- AlB2-type B2Ta (P6/mmm): PBEsol density ρ 12.42 g/cm³, mean nearest-neighbour distance 1.995 Å, cell parameter a 3.085 Å, cell parameter along the c axis 3.288 Å, mean bond length between the Ta site and its 12 nearest neighbours 2.424 Å; vs observed: density = 12.58 g/cm³, a = 3.078, c = 3.265 Å (AlB2 type)
- rock-salt PSc (Fm-3m), at 16 GPa: MACE-MPA-0 (machine-learned potential) cell volume per atom 17 Å^3/atom; vs observed: PSc (Fm-3m) at ambient pressure: volume = 18.74 Å³/atom (diffraction)
- CdMgTe3Zn (P3m1): PET-OMAD-S (machine-learned potential) (remark: doubtful) lattice thermal conductivity (κxx + κyy + κzz)/3 at 300 K 4.770 W m-1 K-1, lattice thermal conductivity perpendicular to the c axis at 300 K 5.114 W m-1 K-1, c-axis κ_lat at 300 K 4.082 W m-1 K-1, average κL at 300 K (isotopically pure) 4.872 W m-1 K-1
- chalcopyrite-type LiN2P, at 10 GPa: r2SCAN effective mass of electrons 0.42 m₀